First-principles data

* CaF6Nb (100) surface (space group R-3m): r2SCAN γ_surf 0.27 J m-2
* KGa(SO4)2 (space group C2/m): r2SCAN volume 13.3 Å3/atom
* Ag2BaHg2O4 (space group P4/nbm): r2SCAN net spin moment 0.00 Bohr magnetons per atom
* PaRh2Y (space group P21/m): r2SCAN volumetric mass density 10.20 g/cm³, decomposition energy (negative if stable) -25 meV/atom, E_coh 6.27 eV atom⁻¹, Fermi-level density of states 0.62 per eV per atom
* SeSnY2 (space group I41/amd): r2SCAN formation energy from the elements -1.48 eV atom⁻¹
* AlMnTh (space group Imma): r2SCAN minimum site-exchange energy of two unlike atoms 0.24 eV
* alpha-cuprous tetrachloroaluminate: r2SCAN K_0 15 GPa
* Au2Ge (space group Pbcn), (100) surface: r2SCAN E_vac − E_F 4.79 eV
* Ni5Rh5Th2 (011) surface (space group Pmmm): the study of adsorption in HSE06 (starting from r2SCAN's structures) ΔE_N* (HSE06) -0.38 eV, ΔE_O* (HSE06) -1.53 eV, nitrogen adsorption energy minus oxygen adsorption energy with the HSE06 hybrid functional 1.152 eV
* Cs16Ag8LaSc7Br48 (space group Fm-3m): HSEsol net spin moment 0.00 Bohr magnetons per atom
* Al2S5Te (space group P1): an optimally tuned hybrid (PBE-based) tuned short-range exact-exchange mixing parameter 38.9 %, mean-square spread of the Wannier orbital chosen for optimal tuning 1.98 Å²
* Zn2SnSiP4 (space group I-4), interstitial Se: the study of a defect (r2SCAN, against HSE06's band edges) mid-gap defect formation energy in the most favourable chemical-potential limit 3.30 eV, ΔE_f of the interstitial (E_F at mid-gap, μ of the pure element) 2.49 eV
* Ca24Mg7O32Zn (space group Fmmm): r2SCAN0 volumetric mass density 3.53 g/cm³, decomposition energy (negative if stable) 92 meV/atom
* Cd12Se15TeZn4 (space group R3m): HSE06 calculated E_gap with SO coupling 1.49 eV
* In4MgPd (space group I4/mcm), neutral indium vacancy, under indium-rich conditions: r2SCAN E_f 0.77 eV
* Ag16O48PdTa15 (space group R-3): r2SCAN K_0 194 GPa
* CLuNZr (space group P4/mmm): r2SCAN net spin moment 0.00 Bohr magnetons per atom
* Ba15Hf16MnO48 (space group I4mm): PBEsol (remark: the magnetic order is undecided) net spin moment 0.06 Bohr magnetons per atom
* Gd3Au2In3 (space group P-62m): r2SCAN+rVV10 volumetric mass density 10.25 g/cm³, decomposition energy (negative if stable) 33 meV/atom, E_coh 4.28 eV atom⁻¹, Fermi-level density of states 0.50 per eV per atom
* SrHfSb2 (space group R-3m): r2SCAN formation energy from the elements -0.93 eV atom⁻¹
* Mg3Pt (11-20) surface (space group P63cm): r2SCAN γ_surf 1.02 J m-2
* rock-salt zirconium(III) nitride (100) surface: RPBE (remark: on (100), next to Zr) dissociative adsorption barrier of gas-phase H2 (RPBE) 0.80 eV, RPBE energy of the H2 dissociation transition state relative to the gas-phase molecule and clean surface 0.80 eV, DFT-RPBE energy of side-by-side H2 dissociation products 0.35 eV
* CuLiPd (space group P3m1): r2SCAN K_0 103 GPa
* In2SeSi (211) surface (space group I-42d): r2SCAN γ_surf 0.60 J m-2
* AsCsSe3 (space group P21): r2SCAN shear modulus μ 7 GPa, elastic modulus (E) 19 GPa
* AgCuHgS4Si (space group Pc): r2SCAN volume 20.7 Å3/atom
* Cd4Hg7 (space group P-6m2): r2SCAN+rVV10 volume 23.5 Å3/atom
* elemental silicon-I, substitutional iridium atom: the study of a defect (r2SCAN, against HSE06's band edges) mid-gap defect formation energy in the most favourable chemical-potential limit 2.17 eV
* CuSbS3 (space group R-3): HSE06+D3 calculated direct band gap 1.10 eV, calculated E_gap with SO coupling 1.08 eV, volumetric mass density 4.79 g/cm³, decomposition energy (negative if stable) 43 meV/atom
* hexagonal vanadium disilicide: PBEsol surface energy weighted by Wulff facet area fractions 2.32 J m-2, flatness of the Wulff construction 1, elongation of the Wulff polyhedron 1.1, sphericity of the equilibrium crystal shape 0.96, E_f of a 5 nm nanoparticle -0.366 eV atom⁻¹
* FN2Ti2 (space group I4/mmm): r2SCAN shear modulus μ 122 GPa, elastic modulus (E) 310 GPa
* KO12Sb3Zn4 (space group R3): r2SCAN volume 12.6 Å3/atom; vs measured: volume 12.44 Å³/atom (293 K, diffraction)